crystal & space group & system & functional & remark & result & expt. \\
\hline
tetragonal ordered PbS0.6Te0.4 & I4/mmm, tetragonal & +0.75% biaxial strain in the (110) plane & rev-vdW-DF2 & - & volume 31.6 Å³/atom & - \\
AlNi2Cu2 & R-3m & - & PET-OMat-S (machine-learned potential) & - & elastic constant C44 58.06 GPa; Poisson's ratio (Hill average) 0.332; longitudinal speed of sound in a polycrystal 5.440 km/s; transverse speed of sound in a polycrystal 2.731 km/s; elastic Debye temperature 399.9 K & - \\
rhombohedral MgCd3Zn3Se7 & R3m, rhombohedral & +1.5% biaxial strain in the (0001) plane & DFT (LDA) & - & volume 25.3 Å³/atom & - \\
monoclinic TaNb2VO10 & Pm, monoclinic & +1.5% uniaxial strain along [100], other dimensions held & DFT (PBE) & - & computed band gap 1.68 eV & - \\
Sc2AlIn3N6 & P1 & at 2.5 GPa & DFT (PBE) & - & volume 14.3 Å³/atom & - \\
Pb2CGe & P63mc & - & DFT (PBE) & - & volume 25.7 Å³/atom & - \\
orthorhombic PtCu3Al8 & C222, orthorhombic & - & EAM (force field) & without LO-TO splitting & top optical phonon 295 cm-1 & - \\
trigonal MoReS4 & P-3m1, trigonal & - & PBE+D3(BJ) & - & volume 17.0 Å³/atom & - \\
γ-TiAl & P4/mmm, tetragonal & - & optB88-vdW & - & energy of formation -0.42 eV/atom & formation enthalpy -72.7 kJ/mol \\
monoclinic SnWO5 & Pm, monoclinic & -1% biaxial strain in the (001) plane & DFT (PBEsol) & doubtful & hole mass (harmonic mean over directions) 2.086 m_e & - \\
AsSbSe2Te & - & sheet & DFT (r2SCAN) & doubtful & ionization energy 5.68 eV & - \\
In2AlNSb2 & P3m1 & at 2 GPa & RPBE & - & volume 26.9 Å³/atom & - \\
orthorhombic Cs4Si3S3 & Fmm2, orthorhombic & - & DFT (r2SCAN) & - & volume 35.8 Å³/atom & - \\
cubic AlRe3 & Fm-3m, cubic & - & DFT (PBEsol) & - & volume 14.3 Å³/atom & - \\
orthorhombic Fe4Ni & Fmmm, orthorhombic & -1% biaxial strain in the (001) plane & DFT (PBEsol) & - & volume 10.7 Å³/atom & - \\
zinc-blende HfC & - & - & GLLB-SC & doubtful & hole mass (harmonic mean over directions) 0.777 m_e & - \\